Calculated properties

At the r²SCAN level, Hf2Co [I4/mcm] shows an average volume per atom of 17.9 Å³/atom. At the r²SCAN level, La5Al2Sn2 [Cmce] shows an average volume per atom of 33.0 Å³/atom. At the r²SCAN level, Ni2PdZn8 [Cmmm] shows an average volume per atom of 13.7 Å³/atom. According to r2SCAN+U, Li2CuRhO4 [P2/m] has an average volume per atom of 9.3 Å³/atom. At the r2SCAN+rVV10 level, LiTlSn2Br6 [R3] shows an average volume per atom of 32.7 Å³/atom. Experiment gives C18H10F4 (P-1) a volume of 10.46 Å³/atom (296 K, diffraction). According to r2SCAN+rVV10, C18H10F4 [P-1] has an average volume per atom of 9.7 Å³/atom. According to r2SCAN+rVV10, Ba6GaBr5 [C2/m] has an average volume per atom of 37.2 Å³/atom. According to r²SCAN, NaTlCO3 [C2/m] has an average volume per atom of 14.1 Å³/atom.